| formula | space group | observed | functional | volume [Å³/atom] |
|---|---|---|---|---|
| Ba3As2P | P-62m | - | r²SCAN+rVV10 | 35 |
| Sm | Fm-3m | Sm (P63/mmc): volume 33.79 Å³/atom (diffraction) | DFT-r2SCAN | 34 |
| orthorhombic NdNiGe2 | Cmcm, no. 63 | - | DFT-r2SCAN | 19 |
| trigonal ordered Hg0.8Cd0.2Te | P3m1, no. 156 | - | r²SCAN+rVV10 | 35 |
| orthorhombic Ti2Ge3 | Cmce, no. 64 | - | DFT-r2SCAN | 17 |
| tetragonal CdNi2O4 | I41/amd, no. 141 | - | r²SCAN+U | 11 |
| tetragonal Y5GeSe4 | I4/m, no. 87 | - | DFT-r2SCAN | 24 |
| monoclinic Li3MnSbO6 | C2, no. 5 | - | r²SCAN+U | 10 |
| monoclinic Sr2Ru3O8 | C2/m, no. 12 | - | r²SCAN+U | 14 |
| ZnCN2 | I-42d | volume 13.16 Å³/atom (293 K, diffraction) | DFT-HSE06 | 13 |
| triclinic Tl3SiTe3 | P-1, no. 2 | - | r²SCAN+rVV10 | 33 |
| trigonal AgVTeO6 | P-31c, no. 163 | - | r²SCAN+U | 13 |